First-principles data

| Formula | Space group | System | Method | Remark | Heat of formation [eV atom⁻¹] | measured |
|---|---|---|---|---|---|---|
| HfSnGeSiS8 | P2 | - | PBEsol | - | -0.57 | - |
| PdSb (palladium antimonide) | P6_3/mmc, No. 194 | started as wurtzite | LAK | - | -0.14 | - |
| In3PAsSb | P3m1, No. 156 | - | MS2 | doubtful: it includes the strain energy of another functional's geometry | -0.14 | - |
| PdPtTi2Si4 | Pm, No. 6 | - | PET-MAD-S 1.6 (machine-learned potential) | - | -0.48 | - |
| VWS4 | P-6m2, No. 187 | - | LDA | doubtful: it includes the strain energy of another functional's geometry | -1.05 | - |
| Sr2InTaO6 | C2/m | - | PBE | - | -2.69 | - |
| beta-Si3N4 | P63/m | started as P63 | PBE+D3(BJ) | doubtful: it includes the strain energy of another functional's geometry | -1.27 | formation enthalpy -828 kJ/mol (powder, 298.15 K, fluorine combustion calorimetry) |
| Mg2SnPb2S5 | R3m, No. 160 | - | PET-MAD-S 1.6 (machine-learned potential) | - | -1.00 | - |
| Al4AsN3 | Cm, No. 8 | - | r2SCAN | - | -1.02 | - |
| SnSi5 | P31m, No. 157 | - | PBE | - | 0.10 | - |
| HfTi2NbO8 | Cmmm | - | PBEsol | - | -3.13 | - |
| ZrTa | P-3m1 | - | PBE | - | 0.26 | - |
| Nb2O5 (niobium pentoxide) | Pbam, No. 55 | - | LDA | doubtful: it includes the strain energy of another functional's geometry | -2.92 | Nb2O5 (phase not stated): formation enthalpy -1905 kJ/mol (298 K) |
| NiRuSi2 | P2_1, No. 4 | - | MACE-MPA-0+D3(BJ) (machine-learned potential) | - | -0.68 | - |
| Al4C2Si | R3m, No. 160 | - | PBE | - | 0.18 | - |
| Ag3As (silver arsenide) | Pmm2, No. 25 | - | rSCAN | doubtful: it includes the strain energy of another functional's geometry | 0.13 | - |
| Co5Fe5V2Dy | Imm2, No. 44 | - | PBE | - | -0.09 | - |
| ZrSiO4 (zirconium silicate) | P4/nbm, No. 125 | - | MS2 | doubtful: it includes the strain energy of another functional's geometry | -3.06 | ZrSiO4 (zircon, I41/amd): formation enthalpy -2033.4 kJ/mol (298 K) |
| Sc2InN3 | P-3m1, No. 164 | - | PBEsol | - | -1.32 | - |
| Co3PdGe4 | Pm, No. 6 | - | PBE | - | -0.26 | - |
| Rb4PF | P-6m2, No. 187 | - | RPBE | doubtful: it includes the strain energy of another functional's geometry | -0.73 | - |
| CsTlFBr | P4mm | - | PBE | - | -1.78 | - |
| ordered Cd0.875Hg0.125Te | Cm, No. 8 | - | PBEsol+D3 | doubtful: it includes the strain energy of another functional's geometry | -0.24 | - |
| ZnSnO2 | P4mm | - | LDA | - | -1.25 | - |